Computed values

With r2SCAN+rVV10, we obtain for hexagonal TaSi2 a volume of 14 Å³ per atom. In the lab, TaSi2 (P6222) shows a volume of 14.47 Å³/atom (diffraction).